Simulation summary

crystal	system	functional	remark	result	experiment
substitutional Si on the Ta site 3.3 Å below the N-terminated ε-TaN(10-11) surface	-	BEEF-vdW on rescaled rev-vdW-DF2 geometries	the same calculation in rev-vdW-DF2 missed its lab check on pure metals	E_f(Si_Ta) with respect to solid Si and Ta 2.56 eV	-
Mo(Al) Σ3 (111)/[1-10] symmetric tilt grain boundary, bcc Mo host with Al at the boundary	one impurity atom per 0.69 nm²	GGA-PBEsol	only its sign in r2SCAN was checked against measurements	Rice-Wang embrittlement energy per solute atom, signed negative for embrittlers and positive for cohesion enhancers, solute not redistributed after cleavage -0.61 eV	-
SiHCl3 + TiCl4 → SiCl4 + TiHCl3 (gas-phase ligand exchange)	-	ωB97X-D3(BJ)	-	r(Si–H) of the reacting bond in the first reactant 1.47 Å; first-reactant Mayer bond order for the Si–H bond that undergoes reaction 0.94; first reactant's Hirshfeld charge on silicon 0.35 e; Ti–Cl bond length (reacting bond, second reactant) 2.16 Å; Ti–Cl Mayer bond order in the second reactant (reacting bond) 1.20; Hirshfeld partial charge on the Ti atom of the second reactant 0.42 e	-
RuH(PF2)(PF3)(ads) → RuH(PF2)(ads) + PF3(ads) on Ru(0001)	-	harmonic transition-state theory on RPBE//rev-vdW-DF2	an earlier saddle may be higher	log10 k_fwd (s⁻¹) at 200 °C 5.4; log10 k_fwd (s⁻¹) at 300 °C 6.7; log10 k_fwd (s⁻¹) at 400 °C 7.6; 300 °C reverse rate constant per site at unit coverages, log10(k/s⁻¹) 5.7	-
amorphous SiO2 with 4.1×10¹⁴ OH/cm²	reaction [C2H3O2]* + Mo(PhEt)2 → [C2H3O2]Mo(PhEt)* + PhEt (Mo(PhEt)2 = bis(ethylbenzene)molybdenum) at a full inhibitor layer of acetic acid (bound by AcOH + OH* → C2H3O2* + H2O; 3.4 per nm²), less one molecule per cell,, at a gas pressure of 10 Pa, in a 1.45 nm² simulation cell	transition-state theory on HSE06-D3(BJ)//r2SCAN+rVV10	not checked against measurements; a structure isn't fully relaxed; from a constrained structure, not a true saddle; one patch of a glass that a learned potential made; the constraint may raise the top; the products lie above the transition state; the slab has a lower form; with estimated vibrations	Arrhenius activation energy referenced to the adsorbed state at 250 °C 1.82 eV; log10 of the rate constant from the adsorbed state in s⁻¹ at 250 °C -4.8	-
Ruddlesden-Popper Sr3Ti2O7 with 2 Al for Ti and 1 O vacancy in 2 formula units	lowest arrangement found, stress-free, space group Cmmm, the ideal Ruddlesden-Popper cell's axes a ≤ b	r2SCAN+rVV10	not checked against measurements	a 3.808 Å; b-axis lattice constant 3.808 Å; length of lattice vector c 20.317 Å; V_cell/Z 147.32 Å³; average bond angle at the anions bridging octahedra 167.8 °	-
amorphous Ta2O5 with 4.7 OH per nm²	C atom (in C2H6Al; bonded to 3 H and Al; one of 2 alike) of the adsorbed product of the step O-H* + AlMe3 → O-AlMe2* + CH4, coverage 0.79 per nm²	HSE06 ΔSCF on r2SCAN+rVV10 geometries	its lab check passed, but had no case like this; one small patch, and a learned potential made the glass; the surface is metastable, as it has a lower form; the product may have lower forms	C 1s XPS binding energy referred to the vacuum level of the surface before adsorption and calibrated to a single measured peak 287.45 eV	-
Ca-substituted Pbca Hf0.5Zr0.5O2 (antipolar orthorhombic), Ca/(all cations) = 3.12%, compensating O vacancy site fraction = 1.56%	unstressed, disorder represented by a single Zr16Hf15CaO63 quasirandom cell	LDA	not checked against measurements	calculated band-gap energy (counting any defect levels) 3.8 eV	-
V + Os system (two neutral atoms in free space)	lowest state found, E(AB) − E(A) − E(B)	scalar-relativistic r2SCAN	not checked against measurements; r2SCAN's free V atom has a configuration that isn't the lowest in CCSD(T); lacks spin-orbit coupling, which matters here	V(r = 1 Å) 125.8 eV; V(r = 1.1 Å) 72.35 eV; V(r = 1.2 Å) 40.23 eV; V(r = 1.3 Å) 20.79 eV; V(r = 1.4 Å) 9.233 eV; V(r = 1.5 Å) 2.570 eV	-
HCOOH adsorbed on W(110), with half a layer of O in threefold hollows (2×1)	coverage 0.88 per nm², reacted: split into CH2O (on W) and O (on W), 1 C-O bond opened	r2SCAN+rVV10	not checked against measurements; other products may be lower	reactive adsorption energy relative to the gas-phase molecule (negative = exothermic) -2.22 eV	-
a-Ga2O3	O atom (neighbours Ga at 1.85 Å (which has 4 O), Ga at 1.97 Å (5 O), Ga at 2.13 Å (6 O)), defect-free, melt-quenched sample 3, broadened by 1 eV, energy scale aligned to the experimental peak of ZnO	r2SCAN with a full core hole	such values missed their lab check; a learned potential made the glass	O K-edge absorption onset at a cross section of 0.25 Mb 532.64 eV; O K-edge XAS intensity-weighted average energy (IWAE, 528–548 eV) 538.50 eV; O K-edge XAS peak position (1st of 2 peaks) 534.6 eV; O K-edge absorption peak energy (2nd of 2 peaks) 538.4 eV	-
isolated Ir adatom on Rh(111) under 1.5% biaxial compressive strain	-	GGA-PBEsol	not checked against measurements; functionals disagree on its spin	hopping barrier along the easiest diffusion direction 0.221 eV	-
ZnMe2 adsorbed on hydroxylated anatase TiO2(001), with 4.7 terminal OH per nm²	coverage 0.78 per nm², intact	RPBE-D3//r2SCAN+rVV10	not checked against measurements; the real surface's reconstruction is left out	binding energy to the surface (negative if bound) -0.52 eV	-
cubic Y2O3	point defect V_Y, most stable geometry for each charge state	r²SCAN	the supercell may bias an open shell's anisotropy; not checked against measurements	lowest eigenvalue of the elastic dipole tensor in charge state 0 (positive for lattice expansion) -4.0 eV; P2 (q = 0), elastic dipole tensor eigenvalue with P1 ≤ P2 ≤ P3 (positive for expansion) 6.9 eV; highest principal component of the elastic dipole tensor, P_max (charge state 0, positive for expansion of the host) 9.4 eV	-
Zr at the coincidence interface of Cu(111) with Ta-terminated WC-type TaN(0001)	substituting on the most compressed Cu site, one solute atom per 0.66 nm², matched at 4:3 surface cells, rotated by 30°, TaN strained by -0.6% and -0.6%	r²SCAN	not checked against measurements; an idealized interface, with no sites tried inside the TaN	E_seg vs. substitutional solute in bulk Cu (E_seg < 0: segregation favored) -0.14 eV	-
loss of one H atom from adsorbed Ni(C2H5)Cl to the Al/Ni-terminated NiAl(110) surface, leaving Ni(C2H4)Cl* and H*	-	harmonic transition-state theory on RPBE//rev-vdW-DF2	the barrier may be too low, as DFT didn't follow the whole path	log10 k_fwd (s⁻¹) at 200 °C 8.1; log10 k_fwd (s⁻¹) at 300 °C 9.0; log10 k_fwd (s⁻¹) at 400 °C 9.5; 300 °C reverse rate constant per site at unit coverages, log10(k/s⁻¹) 7.2	-
SiO2-on-Si3N4 structure	Si atom (bonded to 3 N at 1.76 to 1.82 Å and 1 Si at 2.38 Å; 1.6 Å from the defect's centre; 6.0 Å into the amorphous Si3N4 from the interface) at an N vacancy (charge -1; 4.6 Å into the amorphous Si3N4 from the interface) in a stack	r2SCAN ΔSCF on HSE06 geometries	atoms' shifts narrowly missed their lab check; one small model of the interface; the frozen core made Si's shifts 12% too large in test molecules	Si 2p core-level shift relative to the same atom in the defect-free structure -1.21 eV	-
gaseous SnMe3(SiH3)	name: trimethyl(silyl)tin	CCSD(T)//ωB97X-D3(BJ)	not checked against measurements	ionization energy without geometry relaxation 9.27 eV; IE_ad 8.39 eV	-
silicon monovacancy on the mixed nickel–silicon termination of MnP-type NiSi(010)	ideal, unreconstructed surface	GGA-PBEsol	the same calculation in r2SCAN missed its lab check on pure metals' adatoms; its lowest form is 2 × Si vacancy plus Si on Ni's site plus Ni adatom; a lower form of the defect may exist; this ideal face wouldn't be stable in equilibrium	migration energy barrier in the [100] direction 0.79 eV; Arrhenius activation energy for diffusion (formation + migration) in direction [100], stoichiometric material at 300 °C 1.66 eV; transition-state energy relative to the unreconstructed defect for migration along [100] 0.56 eV; barrier height for migration crosswise to [100] 1.03 eV; activation energy for diffusion perpendicular to [100] (formation + migration), stoichiometric crystal at 300 °C 1.91 eV; height of the saddle point above the unreconstructed defect for motion across [100] 0.80 eV	-
Sn:ZrO2 in the antipolar Pbca phase, 18.8 cation% Sn	unstressed, disorder represented by a single Zr26Sn6O64 quasirandom cell	HSE06 on r2SCAN+rVV10 geometries	not checked against measurements	energy relative to the polar orthorhombic Pca2_1 phase 8.9 meV per formula unit	-
pristine α-Al2O3(0001)	ordered monolayer of the carboxylic acid C13H26O2 (R-COOH → RCOO* + H*, R = dodecyl, H* on a surface anion), Γ = 3.41 molecules nm⁻², 2/cell	r2SCAN+rVV10 on rev-vdW-DF2 geometries	this kind of calculation missed its lab check; such changes were mostly too negative	Φ_coated − Φ_uncoated (step in E_vac at zero band bending) -0.79 eV	-
yttrium-doped wurtzite GaN (25% of cation sites)	unstressed, disorder represented by a single Ga36Y12N48 quasirandom cell	r²SCAN	the same calculation in r2SCAN+rVV10 missed its lab check	ε∞,⊥ 5.88; ε∞,∥ 5.93	-
displacement of 2 H2O from [Pd(H2O)4]²⁺(aq) by C2O4²⁻(aq) to form [Pd(C2O4)(H2O)2](aq)	ligand, in any protonation state: oxalate	r2SCAN-D4/SMD//B3LYP-D4 with 12 explicit outer waters	the same calculation in ωB97M-V/SMD missed its lab check; the method's mean absolute error on like measurements is 1.9 log units; a structure keeps a stray imaginary mode	lg K for complex formation at 25 °C 11.3	-
gaseous TaClBr	name: bromochlorotantalum	ωB97X-D3(BJ)	a ground state's spin is unsure	Hirshfeld atomic charge of Ta 0.34 e; Hirshfeld atomic charge of Cl -0.18 e; Hirshfeld atomic charge of Br -0.16 e; unpaired spin population on tantalum from Hirshfeld analysis 2.94; unpaired spin population on chlorine from Hirshfeld analysis 0.03; unpaired spin population on bromine from Hirshfeld analysis 0.03	-
amorphous In-Ga-Zn oxide (In:Ga:Zn = 4:1:1)	In atom (neighbours O at 2.13, 2.14, 2.17, 2.27 and 2.34 Å; H at 1.85 Å; nearest metal In at 3.15 Å; 1.84 Å from the defect) at interstitial H (charge -1; as H on metal; nearest metals In at 1.8 Å, In at 1.9 Å, Zn at 3.1 Å, In at 3.3 Å and Ga at 3.3 Å)	LAK on r2SCAN geometries	such values missed their lab check, which had only other elements; a learned potential made the glass; usually not the lowest form at this charge	¹¹⁵In NQCC (C_Q) 289 MHz; η (EFG) 0.17	-
clean (-111)-oriented monoclinic HfO2 surface	C atom (bonded to 2 O, and to O and Hf of the surface) of intact adsorbed CO2, 0.76 nm⁻² coverage	PBEsol ΔSCF on r2SCAN+rVV10 geometries	not checked against measurements; less sure, as electrons probably drifted into a level that the hole pulls down	ΔEB(C 1s) relative to C bound to 2 O in CO2(g) -2.77 eV	-
the gas-phase dissociative electron attachment e⁻ + n-C3F7OCH3 → n-C3F7 + OCH3⁻	parent molecule: heptafluoropropyl methyl ether	B2GP-PLYP-D3(BJ)//ωB97X-D3(BJ)	not checked against measurements	0 K thermochemical threshold energy 2.68 eV	-
N(CH3)2* + SiCl2* formation from SiCl2N(CH3)2* on the (210) plane of TiSi with a terminating Si layer (unit cell edges b < c < a)	-	rev-vdW-DF2	-	dTS(N-Si), breaking bond 3.14 Å; ν_imag of the transition state (magnitude, slab frozen) 21 1/cm; net atomic Bader charges summed over the adsorbate in the transition state -0.83 e; ΔE_ZPE‡ for the forward reaction -0.06 eV	-
amorphous InGaZnO4 of low density (5.53 g/cm³)	O atom (bonded to 3 In and 1 Ga; 3.66 Å from the defect) at interstitial H (charge +1; as a hydroxyl; nearest metals In at 2.6 Å, In at 2.6 Å, In at 2.7 Å, Ga at 2.8 Å and Ga at 2.8 Å)	r²SCAN	not checked against measurements; a learned potential made the glass; includes a lasting rearrangement of the glass; without the cell's charged background, about 0.2 eV higher per unit of positive charge; with the core hole its sign may differ	initial-state O 1s core-level binding energy shift relative to the O average in the defect-free film 0.71 eV; initial-state ΔBE(O 1s) vs. the same atom without the defect 0.09 eV	-
t-Hf0.5Zr0.5O2:Y (P42/nmc) with 12.5% Y on the cation sublattice and 3.12% charge-compensating V_O on the O sublattice	unstressed, disorder represented by a single Hf14Zr14Y4O62 quasirandom cell	r2SCAN+rVV10	this method missed its lab check	mean static k value at fixed strain 32.8; ε_min^S (static, smallest principal value) 24.5; intermediate principal low-frequency dielectric constant at constant strain, ionic plus electronic 34.3; highest principal component of the static clamped-strain permittivity 39.7	-
polar orthorhombic (Pca21) HfO2 with Pr on 6.25% of the cation sites and compensating vacancies on 1.56% of the O sites	stress-free, one quasi-random Hf30Pr2O63 cell, single domain, axis 1 the long one and 3 along the polarization as counted from fluorite	r2SCAN+rVV10	not checked against measurements	elastic modulus C44 92 GPa; elastic modulus C55 85 GPa; elastic modulus C66 122 GPa	-
L21 InAg2Y	-	GGA-PBEsol	-	a 6.880 Å	a = 6.914 Å (diffraction)